## Y3Pd2Zn (P-3m1), (10-10) surface, 8.5 Å film
DFT-r2SCAN results
electronic density of states near the Fermi level (within about 0.2 eV): 0.647 states/eV per atom

## Mg-La-In compound Mg2La3In4 (C2/m, monoclinic), (1 1 0) surface, 9.0 Å slab
r2SCAN+SOC results
electronic density of states near the Fermi level (within about 0.2 eV): 0.571 states/eV per atom

## Mg2HfGa5 (I4/mmm), (100) surface, 6.0 Å film
DFT-PBEsol results
electronic density of states near the Fermi level (within about 0.2 eV): 0.560 states/eV per atom

## Pt-Au-Ga compound PtAuGa2 (Pmc21, orthorhombic), (0 1 0) surface, 12.7 Å slab
DFT-PBEsol results
electronic density of states near the Fermi level (within about 0.2 eV): 0.248 states/eV per atom

## Sc5Ag4Zn (P4/mmm), (101) surface, 13.2 Å film
r2SCAN+D3(BJ)-ATM results
electronic density of states near the Fermi level (within about 0.2 eV): 0.828 states/eV per atom

## (11-20)-oriented Ge2Te3 surface (R-3m, rhombohedral), 8.1 Å slab
mBEEF results
electronic density of states near the Fermi level (within about 0.2 eV): 0.250 states/eV per atom

## Co-Pt compound Co2Pt (C2/m, monoclinic), (1 0 0) surface, 3.9 Å slab
DFT-HSE06 results
electronic density of states near the Fermi level (within about 0.2 eV): 0.253 states/eV per atom
spin polarisation near the Fermi level: -6.35 %
maximum local spin moment: 2.380 μ_B

## NiSe (R-3m)
HSE06+D3(BJ) results
electronic density of states near the Fermi level (within about 0.2 eV): 0.549 states/eV per atom
average band velocity magnitude at EF: 5.601 10⁵ m/s

## La3BiSe2 (P-3m1), (10-10) surface, 15.2 Å film
DFT-PBEsol results
electronic density of states near the Fermi level (within about 0.2 eV): 0.599 states/eV per atom

## Ta2NbW5 (I4/mmm), (100) surface, 11.3 Å film
DFT-r2SCAN results
remark: doubtful
electronic density of states near the Fermi level (within about 0.2 eV): 0.612 states/eV per atom

## La5PtZn4 (P4/mmm), (110) surface, 10.5 Å film
DFT-PBEsol results
electronic density of states near the Fermi level (within about 0.2 eV): 0.858 states/eV per atom

## Y-Pt-In compound Y2Pt2In3 (C2/m, monoclinic)
HISS results
electronic density of states near the Fermi level (within about 0.2 eV): 0.565 states/eV per atom

## Sc-Zn-In compound ScZnIn2, (001) slab, film thickness ca. 7 Å, {0001} surface in the underlying hexagonal setting
TM results
remark: doubtful
electronic density of states near the Fermi level (within about 0.2 eV): 0.661 states/eV per atom

## (0 0 1)-oriented χ-Fe5C2 surface, 9.7 Å slab
DFT-HSE06 results
electronic density of states near the Fermi level (within about 0.2 eV): 0.251 states/eV per atom
spin polarisation near the Fermi level: -35.06 %
maximum local spin moment: 3.017 μ_B

## Cr-Pd compound Cr3Pd2 (I4/mmm, tetragonal), (1 1 0) surface, 3.9 Å slab
DFT-HSE06 results
electronic density of states near the Fermi level (within about 0.2 eV): 0.774 states/eV per atom

## Ti-Pd compound TiPd (P21/m, monoclinic), (0 1 0) surface, 6.8 Å slab
DFT-HSE06 results
electronic density of states near the Fermi level (within about 0.2 eV): 0.942 states/eV per atom

## Ce-Al compound CeAl (Cmcm, orthorhombic)
DFT-r2SCAN results
electronic density of states near the Fermi level (within about 0.2 eV): 1.438 states/eV per atom
spin polarisation near the Fermi level: 66.07 %
maximum local spin moment: 0.847 μ_B
experiment: ordered moment = 1.72 μB (for Ce, by neutron scattering, on a polycrystal)

## Ba-Pt-Cu compound Ba2PtCu (R3m, rhombohedral), (11-20) surface, 6.7 Å slab
r2SCAN+SOC results
electronic density of states near the Fermi level (within about 0.2 eV): 0.659 states/eV per atom

## titanium telluride (Ti5Te) (Cmmm, orthorhombic)
HSE03 results
electronic density of states near the Fermi level (within about 0.2 eV): 0.855 states/eV per atom

## Hf-Mo-Ru compound Hf2MoRu (P4/mmm, tetragonal), (1 1 0) surface, 6.8 Å slab
DFT-HSE06 results
electronic density of states near the Fermi level (within about 0.2 eV): 0.811 states/eV per atom

## Au-Ag-Zn compound Au2AgZn4 (R-3m, rhombohedral), (0001) surface, 20.7 Å slab
GAM results
electronic density of states near the Fermi level (within about 0.2 eV): 0.302 states/eV per atom

## Pd-Ni-In compound PdNi3In6 (P3m1, trigonal), (11-20) surface, 8.8 Å slab
DFT-HSE06 results
remark: doubtful
electronic density of states near the Fermi level (within about 0.2 eV): 0.327 states/eV per atom

## Nb-Ru compound Nb8Ru (I4/mmm, tetragonal), (1 0 1) surface, 12.3 Å slab
DFT-HSE06 results
electronic density of states near the Fermi level (within about 0.2 eV): 0.738 states/eV per atom

## Zr-Rh-Zn compound Zr5RhZn4 (P4/mmm, tetragonal)
r2SCAN+SOC results
electronic density of states near the Fermi level (within about 0.2 eV): 0.472 states/eV per atom

## V-Mo compound V3Mo (Cmcm, orthorhombic), (0 0 1) surface, 8.6 Å slab
DFT-HSE06 results
electronic density of states near the Fermi level (within about 0.2 eV): 0.816 states/eV per atom

## Mg-Y-Ir-Pt compound Mg3Y3IrPt2 (P-62m, hexagonal), (10-10) surface, 18.9 Å slab
DFT-r2SCAN results
electronic density of states near the Fermi level (within about 0.2 eV): 0.659 states/eV per atom

## Sr2Pd2Ga (Fdd2), (100) surface, 10.1 Å film
DFT-r2SCAN results
electronic density of states near the Fermi level (within about 0.2 eV): 0.662 states/eV per atom

## Co2ZnAl3 (P4/mmm), (110) surface, 6.1 Å film
DFT-PBEsol results
electronic density of states near the Fermi level (within about 0.2 eV): 0.658 states/eV per atom
maximum local spin moment: 0.388 μ_B

## V-Pt compound VPt7 (I4/mmm, tetragonal), (1 0 0) surface, 7.8 Å slab
DFT-r2SCAN results
electronic density of states near the Fermi level (within about 0.2 eV): 0.981 states/eV per atom
spin polarisation near the Fermi level: 13.49 %
maximum local spin moment: 1.731 μ_B

## Li-Bi compound LiBi (P4/mmm, tetragonal), (1 1 0) surface, 7.1 Å slab
vdW-DF-C09 results
electronic density of states near the Fermi level (within about 0.2 eV): 0.464 states/eV per atom

## Sc-Hf-Zn compound Sc2HfZn6 (P6/mmm, hexagonal), (10-10) surface, 19.3 Å slab
r2SCAN+SOC results
electronic density of states near the Fermi level (within about 0.2 eV): 0.746 states/eV per atom

## Nb-Ir compound NbIr3 (P63/mmc, hexagonal), (10-10) surface, 9.6 Å slab
r2SCAN+SOC results
electronic density of states near the Fermi level (within about 0.2 eV): 0.812 states/eV per atom